Calculations on tetragonal Cs2LiFeO4 (cesium lithium iron oxide) (I-4m2, tetragonal) with r2SCAN meta-GGA yield an E_f of -1.63 eV atom⁻¹.
With r2SCAN meta-GGA, we obtain for CsLuF4 (Cmme) an E_f of -3.90 eV atom⁻¹.
With r2SCAN meta-GGA, we obtain for trigonal Ba2MnTcO6 (barium manganese technetium oxide) (P-3m1, trigonal) an E_f of -2.50 eV atom⁻¹.
With DFT (PBE), we obtain for cubic K-Au compound KAu (Fm-3m, cubic) an E_f of -0.25 eV atom⁻¹.
With r2SCAN meta-GGA, we obtain for Tl2Cu2SnS4 (Ibam) an E_f of -0.41 eV atom⁻¹.
With HSE06 hybrid DFT, we obtain for orthorhombic BiOF (Cccm, orthorhombic) an E_f of -1.61 eV atom⁻¹.
With DFT (PBE), we obtain for Ba3Gd4O9 (R3) an E_f of -3.10 eV atom⁻¹.
With r2SCAN meta-GGA, we obtain for triclinic RbMn2(PO4)2 (P-1, triclinic) an E_f of -2.30 eV atom⁻¹.
Calculations on trigonal LiCdBr3 (lithium cadmium bromide) (P3m1, trigonal) with r2SCAN+D4 yield an E_f of -1.29 eV atom⁻¹.
Calculations on tetragonal Ni4MnS4 (nickel manganese sulfide) (P-42m, tetragonal) with r2SCAN+rVV10 yield an E_f of -0.47 eV atom⁻¹.
With r2SCAN+rVV10, we obtain for hexagonal Bi2Ge2Te5 (P-3m1) an E_f of -0.14 eV atom⁻¹. Experimentally, Bi2Ge2Te5 (P-3m1) has a formation enthalpy of -210 kJ/mol (powder, 298 K, EMF of concentration cells).
With r2SCAN+rVV10, we obtain for orthorhombic K2NiS2 (potassium nickel sulfide) (Immm, orthorhombic) an E_f of -1.04 eV atom⁻¹.
Calculations on rhombohedral Rb2TlSbI6 (R3, rhombohedral) with r2SCAN meta-GGA yield an E_f of -0.99 eV atom⁻¹.
Calculations on trigonal ZnBeF4 (zinc beryllium fluoride) (P3121, trigonal) with DFT (PBE) yield an E_f of -2.73 eV atom⁻¹.
With r2SCAN meta-GGA, we obtain for orthorhombic CrRuAs (chromium ruthenium arsenide) (Pnma, orthorhombic) an E_f of -0.30 eV atom⁻¹.
Calculations on orthorhombic CoMn2TaO6 (cobalt manganese tantalum oxide) (Ibca, orthorhombic) with r2SCAN meta-GGA yield an E_f of -2.21 eV atom⁻¹.
With r2SCAN+rVV10, we obtain for orthorhombic KNaSe (potassium sodium selenide) (Pnma, orthorhombic) an E_f of -1.32 eV atom⁻¹.
Calculations on tetragonal K2MnP2O7 (P-421m, tetragonal) with r2SCAN+U yield an E_f of -2.52 eV atom⁻¹.
Calculations on tetragonal Na2Li4CoO4 (sodium lithium cobalt oxide) (P42/nmc, tetragonal) with r2SCAN meta-GGA yield an E_f of -1.54 eV atom⁻¹.
With r2SCAN meta-GGA, we obtain for trigonal Ti3TaP4 (titanium tantalum phosphide) (P3m1, trigonal) an E_f of -1.19 eV atom⁻¹.
With r2SCAN+U+rVV10, we obtain for K2LiVCl6 (C2/m) an E_f of -1.94 eV atom⁻¹.
Calculations on orthorhombic Cs2Ag2CrS4 (cesium silver chromium sulfide) (Ibam, orthorhombic) with r2SCAN+rVV10 yield an E_f of -0.87 eV atom⁻¹.
With r2SCAN meta-GGA, we obtain for tetragonal LiHgO (lithium mercury oxide) (I4/mmm, tetragonal) an E_f of -1.20 eV atom⁻¹.
With r2SCAN meta-GGA, we obtain for Sn4Sb3 (R-3m) an E_f of 0.01 eV atom⁻¹.
With HSEsol, we obtain for RbAuF4 (I4/mcm) an E_f of -1.84 eV atom⁻¹.
Calculations on tetragonal GdYB4C4 (I422, tetragonal) with r2SCAN meta-GGA yield an E_f of -0.51 eV atom⁻¹.
Calculations on tetragonal Cs4FeO4 (cesium iron oxide) (I-4, tetragonal) with DFT (PBE) yield an E_f of -1.32 eV atom⁻¹.
Calculations on KNbO3 (Pm-3m) with r2SCAN meta-GGA yield an E_f of -2.77 eV atom⁻¹. Experiment gives KNbO3 (orthorhombic perovskite, Amm2) a formation enthalpy of -1336 kJ/mol (powder, 298 K, oxide melt solution calorimetry with thermochemical cycle).
Calculations on rhombohedral CsBaYF6 (cesium barium yttrium fluoride) (R3, rhombohedral) with HSE06 hybrid DFT yield an E_f of -3.84 eV atom⁻¹.
With r2SCAN+rVV10, we obtain for KMnHO (Cmce) an E_f of -1.12 eV atom⁻¹.
With r2SCAN meta-GGA, we obtain for Mg13Ni2Pb2 (I4/mmm) an E_f of -0.07 eV atom⁻¹.
Calculations on hexagonal UPdAs (uranium palladium arsenide) (P63/mmc, hexagonal) with r2SCAN meta-GGA yield an E_f of -0.90 eV atom⁻¹.